DFT results

Crystal & Symmetry & Case & Functional & Remark & Computed band gap [eV] & lab value \\
\hline
ε-FeSi & P2$_1$3, cubic & - & N12 & - & 0.19 & band gap = 0.06 eV (cubic, single crystal, electrical resistivity) \\
SSeSn$_2$ & R3m, rhombohedral & same cell size and shape as Ge$_2$SSe & HSE & - & 0.00 & - \\
LaPRhSi & P4/nmm, tetragonal & - & TM & - & 0.00 & - \\
AgBaFeNaO$_8$V$_2$ & P3m1, trigonal & biaxially strained by -1% in the (0001) plane & vdW-DF-cx & doubtful: a missing or small moment may come from starting with too little spin, or none & 0.76 & - \\
Hf2RuAl3 & P63/mmc & - & HSEsol & - & 0.00 & - \\
F$_4$H$_2$Sr & Fddd, orthorhombic & same cell size and shape as CaH$_2$F$_4$ & HSE & - & 10.41 & - \\
PdO2F & C2221 & +3% biaxial strain in the (010) plane & OFR2 & - & 0.00 & - \\
N$_3$W$_2$ & P6$_3$/mmc, hexagonal & at p = 4.5 GPa & HSE06+D3(BJ) & - & 0.00 & - \\
Ga$_4$Pd$_3$Sr$_2$Zn & P-4m2, tetragonal & - & HSE & - & 0.00 & - \\
BN$_3$Zr$_4$ & Pm-3m, cubic & at p = 2 GPa & OFR2 & - & 0.00 & - \\
SbAl4PAs4 & Imm2 & - & r2SCAN+rVV10 & - & 0.00 & - \\
MgSn2Br6 & C2/m & - & M06-SX & - & 3.43 & - \\
AsO$_6$SbSr & P-31m, trigonal & - & HSE & - & 4.68 & - \\
Cu$_3$Ni$_2$Pd$_2$Ti & P4mm, tetragonal & - & PBEsol+SOC & - & 0.00 & - \\
PtTi$_2$V & Ama2, orthorhombic & - & DFT-LDA & - & 0.00 & - \\
B$_3$Nb$_2$V$_2$ & C2/m, monoclinic & same cell size and shape as Nb$_2$V$_2$C$_3$ & HSE12s+SOC & - & 0.00 & - \\
Al$_3$InPSb$_3$ & R3m, rhombohedral & same cell size and shape as GaAl$_3$PSb$_3$ & r²SCAN & - & 0.80 & - \\
h-O$_3$W & P6/mmm, hexagonal & +2.25% [1-100]/[0001] shear strain & evGW0@PBEsol & - & 1.53 & O3W (hexagonal, P6/mmm): optical gap = 3.17 eV (nanostructure, hydrothermal nanosheet film grown with 20% ethanol, UV-Vis Tauc plot) \\
ferrocene (C$_{10}$H$_{10}$Fe) & P2$_1$/c, monoclinic & at p = 4 GPa & HSE06+D3 & - & 4.91 & - \\
NbSi$_2$Zr$_2$ & P4/mbm, tetragonal & -3.6% [110] uniaxial strain & MS2 & - & 0.00 & - \\
LaLu$_3$O$_9$Y$_2$ & Cm, monoclinic & - & PBE0 & - & 6.16 & - \\
AlMnNiRh & Pmmm, orthorhombic & same cell size and shape as MnRhNiGa & PBEsol+DMFT & - & 0.00 & - \\
Ac₂Y₄O₈IBr & I4/mmm, no. 139 & on the lattice of Ac2La4O8IBr & HSE & - & 3.49 & - \\
Al$_6$MoTi & Cmme, orthorhombic & at p = 8 GPa & GGA-PBEsol & - & 0.00 & - \\